DFT results

| compound | space group | case | theory | remark | average volume per atom [Å³/atom] | lab value |
|---|---|---|---|---|---|---|
| Al2Ga2PAs3 | Pmm2 | - | PET-OMAD-S (machine-learned potential) | - | 22.2 | - |
| zinc-blende ZnS | F-43m | +0.8% biaxial strain in the (110) plane | HSE06 | - | 20.1 | unstrained ZnS (F-43m): volume 20.51 Å³/atom (diffraction) |
| Rb4TeSe | P4/mmm | - | vdW-DF-cx | - | 46.3 | - |
| mercury telluride (HgTe) | C222 | - | PBEsol | - | 30.7 | HgTe (F-43m): volume 33.85 Å³/atom (diffraction) |
| TiAl2 | P2/m | - | PET-MAD-S 1.6 (machine-learned potential) | - | 16.1 | TiAl2 (Cmmm): volume 16.09 Å³/atom (diffraction) |
| In2Al5N4As3 | R3m | - | PBEsol | - | 15.7 | - |
| CaHg2 | C2/m | - | HSE06 | doubtful | 25.7 | - |
| MgZn3Te4 | Pmm2 | - | r2SCAN | - | 29.8 | - |
| Co2AgAl | P3m1 | - | HSE06 | - | 14.3 | - |
| Si4GeSn3 | P2 | uniaxial strain ε = +1.2% along [001] | SOGGA | - | 25.1 | - |
| γ'-molybdenum monocarbide | - | at 12 GPa | SCAN+rVV10 | - | 10.0 | - |
| SrCaTi2SnO8 | Cm | - | r2SCAN | - | 13.4 | - |